{"compound": "MgSb₂", "space_group": "I4/mmm", "method": "LAK", "DOS near E_F (about ±0.4 eV) [states/eV per atom]": 0.461}
{"compound": "WGeSi2O8", "space_group": "Pmmm", "method": "PBE", "DOS near E_F (about ±0.4 eV) [states/eV per atom]": 0.217}
{"compound": "Ni2GeSi", "space_group": "Pmm2", "method": "PBE", "DOS near E_F (about ±0.4 eV) [states/eV per atom]": 0.288}
{"compound": "C₂SiTa", "space_group": "Pm", "system": "-2.25% uniaxial strain along [001]", "method": "PBE", "DOS near E_F (about ±0.4 eV) [states/eV per atom]": 0.346, "strain energy [meV/atom]": 4.063, "applied uniaxial stress (σ > 0 for tension) [GPa]": -4.622}
{"compound": "CdMgO₄Sn₂", "space_group": "P3m1", "method": "PBEsol", "DOS near E_F (about ±0.4 eV) [states/eV per atom]": 0.173}
{"compound": "HfSi", "space_group": "Cmcm", "method": "WC", "DOS near E_F (about ±0.4 eV) [states/eV per atom]": 0.369}
{"compound": "FeSb", "space_group": "Cmcm", "method": "r2SCAN", "DOS near E_F (about ±0.4 eV) [states/eV per atom]": 0.714, "highest spin moment of any atom [Bohr magnetons]": 2.149}
{"compound": "NiAs-type PV", "method": "PBE+D3(BJ)-ATM", "DOS near E_F (about ±0.4 eV) [states/eV per atom]": 0.608}
{"compound": "ZrNb5N6", "space_group": "R32", "method": "optB88-vdW", "remark": "doubtful: the average over energy may be far from the value at the Fermi level itself, and can even change the other way", "DOS near E_F (about ±0.4 eV) [states/eV per atom]": 0.287}
{"compound": "AgPtCu2Al8", "space_group": "C222", "method": "r2SCAN", "remark": "doubtful", "DOS near E_F (about ±0.4 eV) [states/eV per atom]": 0.323}
{"compound": "Co₆LiP₄", "space_group": "P6̄m2", "method": "WC", "DOS near E_F (about ±0.4 eV) [states/eV per atom]": 0.593}
{"compound": "Al₆Cu₂NiRu₃", "space_group": "Cmmm", "system": "-3.6% uniaxial strain along [010], other dimensions held", "method": "rev-vdW-DF2", "DOS near E_F (about ±0.4 eV) [states/eV per atom]": 0.298}
{"compound": "C₅Mo₂TaW₂", "space_group": "P6̄m2", "system": "P-6m2 order with 7% unlike pairs", "method": "PBEsol", "DOS near E_F (about ±0.4 eV) [states/eV per atom]": 0.296, "E_rel (reference: P3m1 ordering, 20% unlike pairs) [meV/atom]": -0.291}
{"compound": "Pt7NiGe3Si5", "space_group": "Pm", "system": "-2.4% biaxial strain in the (001) plane", "method": "PBE", "DOS near E_F (about ±0.4 eV) [states/eV per atom]": 0.301}
{"compound": "Ag₃Co₃Sn₂", "space_group": "R3m", "system": "spins alternating (10-10) planes", "method": "PBE", "DOS near E_F (about ±0.4 eV) [states/eV per atom]": 0.977, "highest spin moment of any atom [Bohr magnetons]": 1.488, "E − E(FM start) [meV per Co atom]": -8.68}
{"compound": "C₆Nb₅Ta", "space_group": "P6̄", "system": "+2% biaxial strain in the (0001) plane, other dimensions held", "method": "PBE", "DOS near E_F (about ±0.4 eV) [states/eV per atom]": 0.543}
{"compound": "Ba₂O₈YZn₄", "space_group": "Cmmm", "method": "PBE", "remark": "doubtful: the average over energy may be far from the value at the Fermi level itself, and can even change the other way", "DOS near E_F (about ±0.4 eV) [states/eV per atom]": 0.211}
{"compound": "FeMnNi₉Pt", "space_group": "P4mm", "system": "-1.6% biaxial strain in the (110) plane", "method": "PBE", "DOS near E_F (about ±0.4 eV) [states/eV per atom]": 1.103, "DOS spin polarization near E_F [%]": -34.13, "highest spin moment of any atom [Bohr magnetons]": 3.177}
{"compound": "C14 Laves phase Fe₂Ti", "system": "+3% uniaxial strain along [11-20], other dimensions held", "method": "PBEsol", "DOS near E_F (about ±0.4 eV) [states/eV per atom]": 1.323, "DOS spin polarization near E_F [%]": -10.97, "highest spin moment of any atom [Bohr magnetons]": 1.107, "applied uniaxial stress (σ > 0 for tension) [GPa]": 8.785, "measured": "Fe2Ti (P63/mmc): ordered moment = 1.4 μB (for Fe, the largest, on the 6h site, at 4 K)"}
{"compound": "Li₇O₆Zr", "space_group": "R3", "method": "WC", "DOS near E_F (about ±0.4 eV) [states/eV per atom]": 0.397}
{"compound": "ordered Sn₀.₅Si₄.₅C", "space_group": "Cm", "method": "LDA", "DOS near E_F (about ±0.4 eV) [states/eV per atom]": 0.124}
{"compound": "Nb₃Se₈V", "space_group": "P3m1", "method": "PBE+D3(BJ)", "DOS near E_F (about ±0.4 eV) [states/eV per atom]": 0.650, "DOS spin polarization near E_F [%]": -8.52, "highest spin moment of any atom [Bohr magnetons]": 0.833}
{"compound": "Hf2TaNbC4", "space_group": "P2/m", "method": "PBE", "DOS near E_F (about ±0.4 eV) [states/eV per atom]": 0.295}
{"compound": "Si6CGe5", "space_group": "P3m1", "system": "-3% biaxial strain in the (0001) plane", "method": "PBE", "DOS near E_F (about ±0.4 eV) [states/eV per atom]": 0.105}